First-principles data

HLE16 run on TlCs₂Cl₅ (I4mm), -1.5% uniaxial strain along [110] finished: mean electron effective mass = 1.32 m_e
PBEsol+DMFT run on PNi2GaO6 (R3) finished: largest lasting moment of a d shell in the paramagnet = 1.880 μB, largest instantaneous moment of a d shell = 1.914 μB
HSE06+D3(BJ) run on C₃Br₃N₃ (C2/c), on the lattice of C3Cl3N3 finished: calculated band gap = 4.57 eV
r2SCAN+rVV10 run on ordered PbSe₀.₅Te₀.₅ (Pmn2₁) finished: density = 8.066 g/cm³, mean distance to the nearest neighbour = 3.064 Å, lattice constant a = 4.473 Å, lattice constant b = 12.65 Å, lattice constant c = 4.519 Å, mean distance from the Pb site to its 3 nearest neighbours = 3.079 Å
r²SCAN run on AlIn2N2P (P3m1) finished: formation energy = -0.33 eV/atom
HSE06 run on Lu₅CSe₄ (I4/m) finished: formation energy = -1.59 eV/atom
PBEsol run on AgLaSe (P4/nmm) finished: formation energy = -0.86 eV/atom
SCAN run on CuSi (F4̄3m) (remark: doubtful: it includes the strain energy of another functional's geometry) finished: formation energy = 0.70 eV/atom
PET-MAD-S 1.6 (machine-learned potential) run on ordered PbSe₀.₅S₁.₅ (Pma2) finished: transverse speed of sound in a polycrystal = 1.904 km/s, elastic Debye temperature = 216.9 K
PBEsol run on cubic Laves phase Cr₂Nb, at 4.5 GPa finished: volume = 13.3 Å³/atom; vs expt.: Cr2Nb (Fd-3m) at ambient pressure: volume 14.13 Å³/atom (diffraction)
r2SCAN+rVV10 run on massicot (lead(II) oxide) finished: volume = 19.2 Å³/atom; vs expt.: volume 19.22 Å³/atom (diffraction)
r²SCAN run on InScSi₂O₇ (Imma), -2% biaxial strain in the (001) plane finished: longest distance from Si to its first shell of neighbours = 1.787 Å, strain normal to the (001) plane = 1.235 %